Calculated properties

## GaAl3N4 in R3m, at 4 GPa
GW (G0W0 from HSE06) results
calculated bandgap: 4.5 eV
measured: Al0.75Ga0.25N (alloy, wurtzite, P63mc): band gap 5.25 eV (film, 300 K, deep-UV photoluminescence)

## Ga4C3 in R-3m, no. 166, in the Al4C3 lattice
HSE results
calculated bandgap: 1.6 eV